Simulation summary

CaRh3Ge7 (calcium rhodium germanide) (space group R-3c, no. 167), (01-12) surface
functional: r²SCAN+rVV10
vacuum work function: 3.67 eV

Sc4SbS2 (space group Cmcm)
functional: Meep, on r²SCAN
wire grid polarizer contrast ratio at 365 nm: 19.9 dB
WGP transmittance at 365 nm: 66 %

YAg3Se3 (yttrium silver selenide) (space group P-31m, no. 162)
functional: HSE06
high-frequency dielectric constant: 7.61
frequency of the lowest Γ-point optical mode: 34 cm-1
highest phonon frequency at Γ with the non-analytical term correction: 204 cm-1

Cd2ZnS3 (space group Cmc21)
functional: r2SCAN
bulk modulus B: 66 GPa

B9 Mg1 N1 (space group R-3m, no. 166), (10-11) surface
functional: r2SCAN
surface energy: 2.78 J m⁻²

holmium oxysulfide (space group P-3m1, no. 164), temperature: 300
functional: Boltzmann equation in PET-OMat, on a structure that the potential relaxed and DFT didn't
average lattice thermal conductivity at 300 K from the Boltzmann transport equation with a machine-learned potential: 12.90 W/m·K
lattice thermal conductivity along the most conductive direction at 300 K from the Boltzmann transport equation with a machine-learned potential: 15.08 W/m·K
smallest eigenvalue of κ_lat (ML potential, phonon BTE, T = 300 K): 8.52 W/m·K
max/min LTC anisotropy at 300 K (MLIP-BTE): 1.77
isotropic average of κl at 300 K in the absence of isotopic disorder (MLFF-based Boltzmann transport calculation): 12.93 W/m·K
mean relative phonon linewidth at 300 K (BTE, machine-learning potential): 1.27 %

In2Zr3Te6 (indium zirconium telluride) (space group C2/m, no. 12)
functional: r2SCAN
net magnetization: 0.00 Bohr magnetons per atom

NaInS2 (sodium indium sulfide) (space group I-42d, no. 122)
functional: perturbation theory (r²SCAN)
high-frequency dielectric constant ε∞ used in the AMSET calculation: 4.3

Gd3GaO6 (space group R-3), temperature: 300
functional: r2SCAN
remark: without scattering by spins
maximum directional lattice thermal conductivity at 300 K from the Boltzmann transport equation with r2SCAN: 6.55 W/m·K
isotopically pure average lattice thermal conductivity at 300 K (r2SCAN, BTE): 6.27 W/m·K
lattice thermal conductivity κa at 300 K from r2SCAN BTE calculations: 6.55 W/m·K
κ_lat,b (300 K, BTE, r2SCAN): 6.55 W/m·K
phonon thermal conductivity along the c axis at 300 K from r2SCAN Boltzmann transport calculations: 5.62 W/m·K
expt.: Gd3GaO6 (Cmc21): thermal conductivity 3.2 W/(m K) (polycrystal, 98% dense, 295 K, laser flash)

antimony trisulfide (space group Pnma, no. 62)
functional: r²SCAN with the gap of HSE06, with independent particles
maximum principal long-wavelength index of refraction: 3.78
single-oscillator energy E0: 3.6 eV

potassium tantalate (space group Pm-3m, no. 221)
functional: HSE06
κL along the highest-κL direction (BTE, HSE06, 300 K): 6.39 W/m·K

TaNi4Al3 (space group R-3m)
functional: r2SCAN
net magnetization: 0.00 Bohr magnetons per atom